Calculated properties

formula & space group & case & functional & theoretical lowest direct bandgap [eV] & observed \\
\hline
spinel Ga2MgO4 & Fd-3m & at 6 gigapascals & r2SCAN & 4.320 & - \\
rhombohedral ZnGaInO4 & R3m & +2.4% (0001) biaxial strain & PBE & 1.254 & unstrained ZnGaInO4 (R-3m): band gap 3.27 eV (powder, optical gap) \\